[r2SCAN+rVV10] HgIn2SiTe4 (I-42m): V/N = 30.6 A^3/atom
[r2SCAN meta-GGA] CuMn2O4 (R-3m): V/N = 10.2 A^3/atom [expt.: CuMn2O4 (Fd-3m): volume 10.25 Å³/atom (diffraction)]
[r2SCAN meta-GGA] LiLaO2 (Cmcm): V/N = 14.0 A^3/atom
[r2SCAN meta-GGA] LaBeAl3 (I4mm): V/N = 19.1 A^3/atom
[DFT (PBE)] YHg3 (P63/mmc): V/N = 24.1 A^3/atom [expt.: volume 22.56 Å³/atom (diffraction)]
[DFT (PBE)] LiSbO2 (P21/c): V/N = 15.8 A^3/atom
[r2SCAN meta-GGA] Ni3In2Ga (P6/mmm): V/N = 16.1 A^3/atom
[r2SCAN meta-GGA] Cu3FeO4 (Ibam): V/N = 10.8 A^3/atom
[r2SCAN+U] NaFeF4 (C2/c): V/N = 12.5 A^3/atom [expt.: NaFeF4 (P21/c): volume 12.99 Å³/atom (diffraction)]
[r2SCAN meta-GGA] Mn2Co3Sb2 (R3m): V/N = 14.5 A^3/atom
[r2SCAN meta-GGA] PbAl2O4 (Ama2): V/N = 14.2 A^3/atom [expt.: volume 14.14 Å³/atom (diffraction)]
[r2SCAN+U] TlVF3 (P63mc): V/N = 17.1 A^3/atom
[r2SCAN meta-GGA] LiNiPd2 (P2/m): V/N = 13.3 A^3/atom
[DFT (PBEsol)] Ca2O3(BrO3)3 (P1): V/N = 14.5 A^3/atom
[r2SCAN+rVV10] RbTlAu2Br6 (P21/m): V/N = 31.9 A^3/atom
[DFT (PBE)] HgNiMn2O6 (R-3): V/N = 10.8 A^3/atom
[r2SCAN+U] Li6Mn3Sn5O16 (P1): V/N = 11.0 A^3/atom
[r2SCAN meta-GGA] LaMn3V4O12 (Im-3): V/N = 10.3 A^3/atom
[r2SCAN meta-GGA] Y3Cu2Zn2P5 (R-3m): V/N = 18.6 A^3/atom
[r2SCAN+rVV10] InGaSe3 (R3m): V/N = 25.2 A^3/atom
[r2SCAN meta-GGA] Mg2RhH6 (Fm-3m): V/N = 7.9 A^3/atom
[r2SCAN meta-GGA] ZrPdP (Pnma): V/N = 15.9 A^3/atom
[r2SCAN meta-GGA] OsGaGe (P4/nmm): V/N = 16.3 A^3/atom
[r2SCAN meta-GGA] YPd2Pt (Cmcm): V/N = 17.4 A^3/atom
[DFT (PBE)] BaAs (P41212): V/N = 38.0 A^3/atom
[r2SCAN+U] LiBa2NiO4 (I-4): V/N = 15.2 A^3/atom
[r2SCAN+rVV10] Ba2PtPo6 (Fm-3m): V/N = 34.7 A^3/atom
[r2SCAN+rVV10] RuCl2F2 (P21/c): V/N = 19.5 A^3/atom
[optB86b-vdW] CsKPtTe2 (Cmcm): V/N = 36.2 A^3/atom
[r2SCAN+D4] AuCl (P21/m): V/N = 25.0 A^3/atom
[rev-vdW-DF2] BaGeBr6 (R-3): V/N = 29.6 A^3/atom
[DFT (PBE)] Pa3UN6 (P2/m): V/N = 15.5 A^3/atom